- Pt3Co7Fe2 [#8], (001)-plane biaxial strain: -3%, cell clamped out of plane: PET-OMat-S (machine-learned potential) energy relative to the unstrained structure 20.06 meV/atom, mean in-plane normal stress in the tension-positive convention -9.354 GPa
- Al5Ru3Ti [#44], at a pressure of 5 GPa: DFT (PBEsol) calculated bandgap 0.00 eV
- Mg2Zn3S3Te2 [R3m]: B3LYP calculated direct gap Eg,dir 1.857 eV
- ordered Ta0.5Nb0.5W0.5Mo0.5 [#129]: HSE12s calculated bandgap 0.00 eV
- Au3La3Sb4 [#220]: hybrid DFT (HSE06) calculated bandgap 0.91 eV [measured: band gap 0.15 eV (polycrystal, optical reflectivity)]
- GePbC [#109]: r2SCAN+SOC calculated bandgap 0.00 eV
- NiAs-type SnPt: hybrid DFT (HSE06) density of states within about 0.2 eV of the Fermi energy 0.299 states/eV per atom, ⟨vF⟩ 12.25 10⁵ m/s
- Ti2ZrMoS8 [P2/m], on the lattice of Ti2ZrMoSe8: rVV10 average nearest-neighbor distance 2.496 Å, ⟨d⟩ from the S site to its 3 NNs 2.515 Å